{"formula": "TiVO4", "sg": "Pc", "xc": "DFT-PBEsol", "cell volume per atom [Å³/atom]": 10}
{"formula": "InS", "sg": "C2/m", "case": "neutral S-on-In antisite, under +1% of biaxial strain in the (001) plane, 36-atom cell", "xc": "PBE+D3(BJ)", "M_tot per cell [μ_B]": 0.936, "largest local spin magnetic moment μ_spin [μ_B]": 0.164}
{"formula": "NiBNBi", "sg": "P4/nmm", "case": "two-dimensional crystal, thickness 1 layer", "xc": "DFT (LDA)", "work function [eV]": 3.7}
{"formula": "PtSSe", "case": "As-for-S substitution (As_S) in a sheet, As doping level: 8.33%", "xc": "DFT-PBEsol", "thickness d from the bottommost to the topmost atom [Å]": 2.677, "average distance from the impurity site to the 3 nearest atoms [Å]": 2.443, "relative change in area per atom [%]": 0.942}
{"formula": "MnNiO2", "sg": "P4/mmm", "case": "(110) slab, t_film = 4.4 Å", "xc": "DFT (LDA)", "remark": "not the ground state; doubtful", "DOS within ~0.2 eV of E_F [states/eV per atom]": 0.723, "spin polarization near the Fermi level [%]": -38.70}
{"formula": "FeNiB2", "sg": "P21/m", "case": "(010) slab, t_film = 6.0 Å", "xc": "DFT-r2SCAN", "remark": "doubtful: it includes the strain energy of another functional's geometry", "specific surface energy [J/m^2]": 3.1}
{"formula": "Li2GeO3", "sg": "Cmc21", "xc": "DFT-PBE", "calculated band-gap energy [eV]": 3.5, "experiment": "optical gap = 6.0 eV"}
{"formula": "InGaO3", "sg": "R-3", "xc": "HSE06@PBE", "calculated band-gap energy [eV]": 3.0, "experiment": "InGaO3 (β-Ga2O3 type, C2/m): band gap = 3.3 eV (approximate)"}
{"formula": "HfZrTi2O8", "sg": "Pm", "xc": "MACE-MPA-0+D3(BJ) (machine-learned potential)", "enthalpy of formation [eV per atom]": -3.3}
{"formula": "monoclinic GaTe", "sg": "C2/m", "case": "two-dimensional crystal, 2-layer-thick film", "xc": "HSE06@PBE", "calculated band-gap energy [eV]": 2.0, "experiment": "GaTe (C2/m): band gap = 1.67 eV (nanostructure, 4 layers, room-temperature photoluminescence peak)"}
{"formula": "Ba3Sr3Pb2SO", "sg": "I-42m", "xc": "SevenNet-0 (machine-learned potential)", "highest zone-center phonon frequency of the computed cell [cm⁻¹]": 263.6}
{"formula": "Mg2Cd3Te5", "sg": "Cm", "case": "Hg-for-Cd substitution (Hg_Cd) (site 2 of 3), on 1 of 9 sublattice sites", "xc": "SevenNet-l3i5 (machine-learned potential)", "energy of substitution [eV]": 0.6}
{"formula": "Sc2Bi2As3I3", "sg": "C2/m", "case": "two-dimensional crystal, thickness 1 layer", "xc": "DFT (LDA)", "work function [eV]": 5.3}
{"formula": "wurtzite SnC", "sg": "P63mc", "case": "(11-20) slab, d_slab = 5.3 Å, hydrogen termination", "xc": "DFT-PBEsol", "EA [eV]": 2.1}
{"formula": "Ga5P2As2Sb", "sg": "R3m", "xc": "DFT-PBE", "compression modulus [GPa]": 61}
{"formula": "SOD-MgO", "case": "(001) slab, t_film = 6.6 Å", "xc": "HSEsol", "ionisation energy [eV]": 5.1, "experiment": "MgO (Fm-3m): ionisation energy = 6.7 eV (MIES)"}
{"formula": "ZrSnS4", "sg": "Imma", "case": "(110) slab, t_film = 10.2 Å", "xc": "TPSS", "calculated direct band gap [eV]": 1.299}
{"formula": "SnSi5", "sg": "P3m1", "case": "(11-20) slab, d_slab = 7.9 Å, hydrogen termination", "xc": "DFT-PBEsol", "slab thickness between the outermost non-H nuclei [Å]": 6.358, "shortest distance between non-H atoms [Å]": 2.342}
{"formula": "antifluorite K2Se", "sg": "Fm-3m", "case": "(111) slab, t_film = 4.3 Å", "xc": "DFT (LDA)", "mean nearest-neighbour distance [Å]": 3.219, "z_max − z_min of the slab's atomic positions [Å]": 2.156, "shortest interatomic distance [Å]": 3.219}
{"formula": "tetragonal WSi2", "case": "(001) slab, t_film = 11.8 Å", "xc": "DFT-PBEsol", "work function [eV]": 4.5, "experiment": "WSi2 (I4/mmm): work function = 4.7 eV (approximate mid-value of reported values)"}
{"formula": "WVO4", "sg": "Cmmm", "case": "(010) slab, t_film = 10.3 Å", "xc": "DFT-PBE", "mean nearest-neighbour distance [Å]": 1.945, "z_max − z_min of the slab's atomic positions [Å]": 9.661, "shortest interatomic distance [Å]": 1.871}
{"formula": "halite (NaCl)", "case": "(110) slab, t_film = 8.0 Å", "xc": "DFT-PBE", "specific surface energy [J/m^2]": 0.3, "experiment": "NaCl (Fm-3m): surface energy = 0.3 J/m² (in air, splitting)"}
{"formula": "AuCuIn4", "sg": "I422", "case": "(100) surface, 13.6 Å film", "xc": "DFT-PBEsol", "work function [eV]": 4.1}
{"formula": "WHfSe4", "sg": "Cm", "case": "two-dimensional crystal, 2-layer-thick film", "xc": "DFT (LDA)", "DOS within ~0.2 eV of E_F [states/eV per atom]": 0.519}